First-principles data

Q: What does scalar-relativistic CCSD(T) give for a free pair of neutral boron and chlorine atoms (lowest electronic state found, relative to the separated-atom limit) (remark: not checked against measurements)?
A: The interaction energy (0.3 Å apart) is 924.1 eV, the interaction energy (0.35 Å apart) is 642.8 eV, the interaction energy (0.4 Å apart) is 459.0 eV, the interaction energy (0.45 Å apart) is 336.9 eV, the interaction energy (0.5 Å apart) is 254.2 eV and the interaction energy (0.6 Å apart) is 156.5 eV.

Task: estimate the RPBE on r2SCAN geometries result for vacancy-mediated Al diffusion in titanium diboride [P6/mmm, hexagonal] (on the Ti sublattice, in a pair with one Ti vacancy) (remark: the same calculation in r2SCAN missed its lab check; may not be converged with the cell's size).
Answer: activation energy of diffusion at a fixed vacancy concentration 5.29 eV

Q: What does HSE06 ΔSCF give for an O atom (bonded to 2 Si at 1.63 Å with an angle of 127°; 2.7 Å from the defect's centre; 2.9 Å into the amorphous SiO2 from the interface) at a Si dangling bond (backed by three Si, a model of the Pb1 centre) with added OH (charge 0; 0.5 Å into the amorphous SiO2 from the interface) in a stack of (001)Si/SiO2 structure (remark: atoms' shifts narrowly missed their lab check; one small model of the interface)?
A: The core-level O 1s binding-energy shift (relative to the same atom without the defect) is 0.29 eV.

Q: What does PBE0-D3(BJ) give for the gas-phase reaction Ta(NEt)(OiPr)3 → Ta(NEt)H(OiPr)2 + Me2CO (remark: not checked against measurements)?
A: The reaction enthalpy at 298 K is 200.9 kJ/mol and the reaction entropy at 298 K and 1 bar is 195 J/(mol K).

Q: What does PBEsol ΔSCF on r2SCAN+rVV10 geometries give for a Cl atom (bonded to Si of the surface) of reacted Cl2 (split into Cl (on Ge) and Cl (on Si)) on hydrogen-passivated Si0.5Ge0.5(100)-2×1 surface (one H on each dimer atom) (0.82 nm⁻² coverage) (remark: one random arrangement of the alloy; other products may be lower)?
A: The core-level Cl 2p3/2 binding energy (from the vacuum level of the adsorbate-free surface, calibrated to one measured line) is 203.79 eV.

Task: estimate the r2SCAN+rVV10 result for the reaction B-N + NH3 → B-NH2 + H-N of one molecule with one B-N bond in amorphous sp² network of BN (for one representative 1.5 Å B–N bond, attacked B coordinated by 3 N, leaving N by 3 B, at 114° and 115° to the breaking bond) (remark: this method missed its lab check on reaction energies; the glass is a bond-switching model; other bonds change too).
Answer: reaction energy (from the free gas and the empty glass, negative if favourable) -0.67 eV

Q: What does ωB97M(2)//PBE0-D3(BJ) give for gaseous IrHF5?
A: The energy of the broken-symmetry doublet relative to the quartet is 48.6 kJ/mol.

Q: What does optB88-vdW//r2SCAN+rVV10 give for the reaction O-H* + HfCl4 → O-HfCl3* + HCl at a full inhibitor layer of butanethiol (bound by BuSH + OH* → C4H9S* + H2O; 4.1 per nm²), less one molecule per cell, on a-MoO3 with 4.1 OH/nm² (Mo native oxide model) (cell footprint 1.46 nm²) (remark: not checked against measurements; one patch of a glass that a learned potential made; the separated products may be too high)?
A: The reaction energy (from the separated reactants to the separated products) is -0.27 eV.

Q: What does r²SCAN give for an isolated 0.4 nm thick (111) slab of zirconium nitride [Fm-3m, cubic] (3 atomic planes, both outermost planes Zr, [1-21] transport at 300 K) (remark: not checked against measurements; magnetic here, unlike the bulk, perhaps spuriously)?
A: The ballistic conductance per width is 5.47 G₀/nm, the ballistic conductance per cross-sectional area is 1.07 ×10¹⁵ S/m², the ratio to the bulk's ballistic conductance per area is 0.944, the ratio to the bulk's conductivity (at the same constant relaxation time) is 0.501 and the share of the ballistic conductance in the majority spin channel is 31 %.

Q: What does r2SCAN + one-dimensional multiphonon theory with HSE06 coupling give for interstitial Li in alpha-quartz SiO2 [P3221] (net spin 0 μB at charge +1 and 1 μB at charge 0) (remark: one charge is never the lowest (negative U); from an extrapolated curve; other routes probably dominate; such values missed their lab check badly, and real capture can be far faster)?
A: The direct multiphonon capture cross-section at 300 K (electron capture at charge +1) is 2.7e-22 cm².

Task: estimate the GGA-PBEsol result for Ruddlesden-Popper Ba4Hf3O10 (stress-free, space group I4/mmm, the ideal Ruddlesden-Popper cell's axes a ≤ b, single domain at 0 K and fixed strain) (remark: not checked against measurements; its symmetry isn't settled).
Answer: permittivity between fields of ±1 MV/cm (along b) 41.9, polarization induced by 1 MV/cm (along b) 3.62 μC/cm² and energy density stored at 1 MV/cm (along b) 1.81 J/cm³

Q: What does rev-vdW-DF2 give for C15 HfZn2 [Fd-3m, cubic]?
A: The energy of a P63/mmc structure above this one is 0.001 eV/atom.

Q: What does rev-vdW-DF2//r2SCAN+rVV10 give for the reaction [C5H7O2]* + Ru(tmm)(CO)3 → [C5H7O2]Ru(tmm)(CO)2* + CO (Ru(tmm)(CO)3 = tricarbonyl(trimethylenemethane)ruthenium) at a full inhibitor layer of acetylacetone (enol) (bound by Hacac + OH* → C5H7O2* + H2O; 2.8 per nm²) on model native oxide of Cu: Cu2O(100), bridging OH coverage 5.6 per nm² (cell footprint 1.43 nm²) (remark: not checked against measurements; the separated products may be too high)?
A: The reaction energy (from the separated reactants to the separated products) is 1.26 eV.

Task: estimate the r2SCAN+rVV10 result for atomic F adsorbed on W(110), with half a layer of O in threefold hollows (2×1) (adsorbate density 0.88 nm^-2).
Answer: deformation energy of the surface 0.10 eV, interaction energy of the deformed adsorbate and surface -4.98 eV, nonlocal dispersion term of the adsorption energy -0.11 eV, zero-point energy change on adsorption 0.05 eV and highest harmonic wavenumber of the adsorbate 445 cm-1

Task: estimate the scalar-relativistic r2SCAN result for a free pair of neutral beryllium and chromium atoms (in the lowest electronic state located).
Answer: highest occupied orbital energy (0.07 Å apart) -3.76 eV, highest occupied orbital energy (0.1 Å apart) -2.75 eV, highest occupied orbital energy (0.125 Å apart) -4.90 eV, highest occupied orbital energy (0.15 Å apart) -4.92 eV, highest occupied orbital energy (0.2 Å apart) -4.95 eV and highest occupied orbital energy (0.25 Å apart) -4.94 eV

Task: estimate the rev-vdW-DF2 on r2SCAN+rVV10 geometries result for one NH3 molecule in hydrogenated amorphous silicon carbonitride (SiCN:H) with 39% H (modelled as Si36N22C28H54) (at one cell's lowest site, centred 2 Å from the nearest atom of the undisturbed glass, closest contact N to H 1.91 Å) (remark: not checked against measurements; the glass is a bond-switching model).
Answer: solution energy (from the free gas, negative if bound) -0.53 eV

Task: estimate the a collision-limit estimate on ωB97M-V//PBE0-D3(BJ) result for the gas-phase reaction Ru(allyl)2(cod) → Ru(allyl)(cod) + allyl (cod: 1,5-cyclooctadiene) (remark: not checked against measurements; unsure, as CCSD(T) disagrees).
Answer: log10 of an upper bound on the high-pressure rate constant in s⁻¹ (200 °C) -5.4, log10 of an upper bound on the high-pressure rate constant in s⁻¹ (300 °C) -0.7 and log10 of an upper bound on the high-pressure rate constant in s⁻¹ (400 °C) 2.6

Task: estimate the harmonic transition-state theory on r2SCAN+rVV10//rev-vdW-DF2 result for Ru(CH3CH(CH2)CH3)Cl3* + H* → RuCl3* + CH3CH(CH3)CH3* on the Al-terminated RuAl(100) surface (remark: the same calculation in rev-vdW-DF2 missed its lab check on barriers; a bond is so stretched that an adsorbate may be little more than its pieces).
Answer: log10 of the backward rate constant in s⁻¹ (300 °C, per site at unit coverages) 11.3

Task: estimate the DD-r2SCAN + one-dimensional multiphonon theory with HSE06 coupling result for the (Fe(i)–H(i)) defect complex in silicon-I (N↑ − N↓ equivalent to 2 μB at q = +1 and 3 μB at q = 0, higher-lying local minimum at q = +1) (remark: such values missed their lab check badly, and real capture can be far faster).
Answer: direct multiphonon capture cross-section at 300 K (hole capture at charge 0) 4.1e-15 cm²

Task: estimate the r2SCAN+rVV10 result for the etch step HF(g) → F (on 1 Ga) + H (on 1 O) (HF splitting its H-F bond, starting over Ga and O) on fluorinated β-Ga2O3(010), with 2.9 terminal F and 8.7 bridging F per nm² (1.37 nm² cell) (remark: the surface is metastable, as it has a lower form; charges from the smooth valence density).
Answer: Bader charge of the reacting O atom at the transition state -1.29 e, Bader charge of the reacting Ga atom at the transition state 2.08 e, Bader charge of the reacting F atom at the transition state -0.73 e and Bader charge of the reacting H atom at the transition state 0.68 e

Task: estimate the transition-state theory on optB88-vdW//r2SCAN+rVV10 result for tricarbonyl(trimethylenemethane)ruthenium adsorbed on a full inhibitor layer of (dimethylamino)trimethylsilane (bound by SiMe3(NMe2) → SiC5H14N* + ½ H2; 2.0 per nm²), less one molecule per cell, on clean Co(0001) (1.47 nm² supercell, gas pressure 10 Pa) (remark: not checked against measurements; with estimated vibrations).
Answer: log10 of the equilibrium fractional coverage by the intact molecule, ignoring reactions (250 °C) 0.0

As measured, La11Ni4In9 (Cmmm) has a = 15.017 Å (polycrystal, powder X-ray diffraction, on the paper's own axes).
Q: What does r²SCAN give for La11Ni4In9 [Cmmm, orthorhombic] (with b the longest axis and c the shortest)?
A: The lattice constant a is 15.071 Å, the lattice constant b is 22.535 Å and the lattice constant c is 3.853 Å.

Q: What does rev-vdW-DF2 with HSE06 band edges give for Ni on Ti's site in cubic SrTiO3 [Pm-3m] (with the pure elements as reservoirs) (remark: not checked against measurements)?
A: The formation energy with Fermi level in mid gap is 7.92 eV and the most stable charge with Fermi level in mid gap is -2 e.

Task: estimate the r2SCAN+rVV10 result for AlCl3 on an AlN(0001) slab with NH2 on three out of four top Al atoms and NH3 on the others (molecularly adsorbed at 1.00 per nm²) (remark: not checked against measurements; the slab has an unscreened polarization field).
Answer: adsorption energy (against half a free Al2Cl6 molecule) -1.81 eV